Simulation summary

HISS+SOC predicts that Cu2HgSSe3Sn (Cm, no. 8) has a computed band gap of 0.92 eV.
r2SCAN gives Al2Ge2Y (P-3m1, no. 164) a lattice constant a of 4.239 Å, a lattice constant c of 6.649 Å, a density of 4.624 g/cm³ and a mean distance to the nearest neighbour of 2.623 Å. Measurements on Al2Ge2Y (P-3m1) find a = 4.205, c = 6.699 Å (diffraction).